Calculated properties

Within r²SCAN+D3, orthorhombic Lu1 Si1 in Cmcm, no. 63 is found to have a lattice constant a of 4.112 Å, a cell parameter along the b axis of 10.177 Å and a c lattice constant of 3.731 Å. In the lab, it shows a = 4.15, c = 3.75 Å (on the paper's own axes).

cubic NiO was studied in PBE0 (remark: in its own antiferromagnetic order), where its net magnetic moment μ equals 0.00 μB per atom.

rock salt RbBr in Fm-3m, no. 225 was studied in HSEsol, where its calculated smallest direct gap equals 5.40 eV. As measured, it has a band gap of 7.7 eV (single crystal).

Within PBE, L12 YPd3 in Pm-3m is found to have a formation energy of -0.86 eV atom⁻¹. In the lab, YPd3 (Pm-3m) shows a formation enthalpy of -316 kJ/mol (give or take 0.067, by direct synthesis calorimetry).

zircon (ZrSiO4) was studied in LAK, where its K0 equals 222 GPa. In experiments on it, the bulk modulus is 227 GPa (zircon, single crystal, 298 K, assumed K' of 6.5; data considered anomalous, high-pressure X-ray diffraction).

Within HSE06+D3, Th3P4-type La3S4 is found to have a formation energy of -2.52 eV atom⁻¹. In the lab, it shows a formation enthalpy of -401 kcal/mol (298 K).

C14 TiCr2 in P63/mmc was studied in PBE, where its lattice constant a equals 4.882 Å and its c lattice constant equals 7.827 Å. As measured, it has a = 4.9 Å (hP12).

tetragonal U3Si was studied in RPBE, where its net magnetic moment μ equals 0.00 μB per atom.

Within BEEF-vdW, monoclinic Bi1 Ge1 Rb1 S4 in P2_1/c, no. 14 is found to have an average volume per atom of 29.9 Å^3/atom. Experimentally, Bi1 Ge1 Rb1 S4 (P21/c) has a volume of 27.41 Å³/atom (153 K, diffraction).

Within r²SCAN-L, cubic SrCl2 is found to have a zone-center transverse-optic mode frequency ωTO of 142 cm^-1. Experiment gives it a zone-centre TO phonon of 141 cm⁻¹ (fluorite, single crystal, infrared).

Within r²SCAN0, monoclinic Cu1 Mn1 O2 in C2/m, no. 12 (after r2SCAN+U structural relaxation) is found to have a calculated smallest direct gap of 3.16 eV.

Within r²SCAN, cubic perovskite LiBaF3 (crystal structure from r2SCAN with D4 dispersion) (remark: of the electrons alone, at long wavelengths) is found to have a n of 1.58 and a birefringence of 0.000. In experiments on it, the refractive index is 1.64 (at 193 nm).

Within r²SCAN+rVV10, orthorhombic Al1 H1 O2 in Pmn2_1, no. 31 is found to have a calculated bandgap of 6.90 eV.

Zr2InC MAX phase was studied in RPBE, where its polycrystalline shear modulus G equals 80.1 GPa, its polycrystalline Young's modulus E equals 194 GPa, its effective isotropic Poisson ratio equals 0.211, its elastic constant C11 equals 240 GPa, its elastic constant C12 equals 58.0 GPa and its elastic constant C13 equals 52.1 GPa.

Within B3LYP, orthorhombic Fe4 O5 in Cmcm, no. 63 is found to have a lattice constant a of 2.883 Å, a cell parameter along the b axis of 9.923 Å and a c lattice constant of 12.762 Å. As measured, Fe4 O5 (Cmcm) has a = 2.893, b = 9.807, c = 12.583 Å (X-ray powder diffraction, on the paper's own axes).

Heusler Ni2HfAl in Fm-3m was studied in HSE06, where its lattice constant a equals 6.054 Å. In the lab, it shows a = 6.081 Å (Cu2MnAl type).

Within rev-vdW-DF2, orthorhombic B2 Bi2 O7 Zn1 in Pba2, no. 32 is found to have a polycrystalline shear modulus G of 46.3 GPa, a polycrystalline Young's modulus E of 120 GPa, an effective isotropic Poisson ratio of 0.301, an elastic constant C11 of 169 GPa, an elastic constant C12 of 67.2 GPa and an elastic constant C13 of 68.5 GPa.

hexagonal Na2 O2 in P-62m, no. 189 was studied in PBEsol, where its average volume per atom equals 12.3 Å^3/atom. In the lab, it shows a volume of 12.40 Å³/atom (diffraction).

C15 HfCo2 was studied in PBE, where its lattice constant a equals 6.886 Å. Experiment gives it a = 6.918 Å (C15 Cu2Mg type).

Within HSE06+D3, monoclinic Nd2Ti2O7 in P2_1, no. 4 is found to have an εs of 32.3. Measurements on it find a static permittivity of 36 (ceramic, microwave).

Al1 As1 was studied in r²SCAN+D4, where its polycrystalline shear modulus G equals 45.2 GPa, its polycrystalline Young's modulus E equals 114 GPa, its effective isotropic Poisson ratio equals 0.256, its elastic constant C11 equals 118 GPa, its elastic constant C12 equals 57.3 GPa and its elastic constant C13 equals 57.3 GPa. As measured, Al1 As1 (F-43m) has a shear modulus of 44 GPa, a Young's modulus of 116 GPa, a Poisson's ratio of 0.27, a C11 of 119.9 GPa (zincblende) and a C12 of 57.2 GPa (zinc blende, 300 K).

Within AM05, lacunar spinel GaMo4S8 in F-43m, no. 216 is found to have a net magnetic moment μ of 0.08 μB per atom.

iseite (Mn2Mo3O8) was studied in optB88-vdW, where its spin moment at the Mn site equals 3.90 μ_B and its spin moment at the Mo site equals 0.01 μ_B. Experiment gives Mn2Mo3O8 (P63mc) an ordered moment of 4.3 μB (for Mn, 4.2 K, neutron powder diffraction).

calcite-type MgCO3 was studied in r²SCAN, Reuss's bound, as under hydrostatic pressure, where its K0 equals 113 GPa. In experiments on it, the bulk modulus is 117 GPa.